DFT results

Within DFT (PBEsol), Cu<sub>2</sub>Zn<sub>3</sub> [R-3m] (with the lattice vectors of Pd<sub>2</sub>Zn<sub>3</sub>) is found to have an electronic DOS in a window of about ±0.2 eV centered on the Fermi energy of 0.235 states/eV per atom.
LiAgGa<sub>2</sub>Te<sub>4</sub> [I-4] (uniaxially strained by +3.6% along [110]) was studied in DFT (r2SCAN) (remark: without LO-TO splitting), where its highest optical phonon frequency at Γ equals 303 cm^-1.
Within hybrid DFT (HSE06), SrAu<sub>2</sub>ZnSn [I-4m2] is found to have an average volume per atom of 24 Å^3/atom.
When Pd (Fm-3m) is measured, the plasma energy is 5.46 eV (Drude fit by eye to infrared optical constants). hcp palladium was studied in DFT (PBEsol) (remark: doubtful), where its intraband plasma frequency ω<sub>p</sub> (E ∥ ab) equals 6.799 eV.
Within DFT (r2SCAN), V<sub>2</sub>Al<sub>3</sub> [C2/m] (uniaxially strained by -1% along [001]) is found to have an average volume per atom of 14 Å^3/atom.
NiPd<sub>3</sub>Si<sub>8</sub> [Pm-3m] was studied in OFR2 (remark: doubtful), where its electronic DOS in a window of about ±0.4 eV centered on the Fermi energy equals 0.315 states/eV per atom and its mixing energy relative to NiSi<sub>2</sub> and PdSi<sub>2</sub> in the Fm-3m structure equals 9.345 meV per atom.
RuPtO4 [Cmmm] was studied in SevenNet-0 (machine-learned potential) (remark: without LO-TO splitting), where its highest optical phonon frequency at Γ equals 647 cm^-1.
Within DFT (PBEsol), In<sub>4</sub>AlP<sub>4</sub>As [Imm2] ((010) in-plane biaxial strain of -1.5%) is found to have a min. optical phonon freq. at Γ (imag. as negative) of 48.81 cm^-1.